{"formula": "SbBr3", "sg": "P-1", "case": "at 2 GPa", "xc": "r²SCAN+D3(BJ)", "remark": "without LO-TO splitting", "highest-frequency Γ mode without LO–TO splitting [cm-1]": 220}
{"formula": "Sr4N2HI", "sg": "R-3m", "case": "on the lattice of Ba4N2HI", "xc": "r²SCAN", "remark": "without LO-TO splitting", "highest-frequency Γ mode without LO–TO splitting [cm-1]": 532}
{"formula": "MoCrB2", "sg": "Amm2", "xc": "GGA-PBEsol", "remark": "without LO-TO splitting", "highest-frequency Γ mode without LO–TO splitting [cm-1]": 786}
{"formula": "Ru2Ga3", "sg": "I4/mmm", "case": "+0.75% uniaxial strain along [100]", "xc": "r²SCAN", "remark": "without LO-TO splitting", "highest-frequency Γ mode without LO–TO splitting [cm-1]": 241}
{"formula": "In3GaAlN5", "sg": "R3m", "xc": "r²SCAN", "remark": "without LO-TO splitting", "highest-frequency Γ mode without LO–TO splitting [cm-1]": 779}
{"formula": "ordered PbSe0.6Te0.4", "sg": "Immm", "xc": "PET-OMat-S (machine-learned potential)", "remark": "without LO-TO splitting", "highest-frequency Γ mode without LO–TO splitting [cm-1]": 135}
{"formula": "Gd2AsN", "sg": "P4/mmm", "xc": "PET-OMat-S (machine-learned potential)", "remark": "without LO-TO splitting", "highest-frequency Γ mode without LO–TO splitting [cm-1]": 225}
{"formula": "Sr2Au3Ge", "sg": "R-3m", "case": "-1.5% biaxial strain in the (0001) plane", "xc": "GGA-PBEsol", "remark": "without LO-TO splitting", "highest-frequency Γ mode without LO–TO splitting [cm-1]": 168}
{"formula": "SrMg2Ti2O7", "sg": "Imm2", "case": "at 4 GPa", "xc": "r²SCAN", "remark": "without LO-TO splitting", "highest-frequency Γ mode without LO–TO splitting [cm-1]": 805}
{"formula": "YVO4", "sg": "I41/amd", "case": "+1.5% shear strain between [001] and [100]", "experimental value": "unstrained YVO4 (I41/amd): highest zone-centre phonon 891 cm⁻¹ (powder, FT-Raman)", "xc": "HSE", "remark": "without LO-TO splitting", "highest-frequency Γ mode without LO–TO splitting [cm-1]": 939}
{"formula": "Ti2ZnSi", "sg": "P4/mmm", "xc": "HSE", "remark": "without LO-TO splitting", "highest-frequency Γ mode without LO–TO splitting [cm-1]": 377}
{"formula": "ordered CdS0.75Se0.25", "sg": "I4/mmm", "case": "+1% uniaxial strain along [100]", "xc": "MACE-MPA-0 (machine-learned potential)", "remark": "without LO-TO splitting", "highest-frequency Γ mode without LO–TO splitting [cm-1]": 235}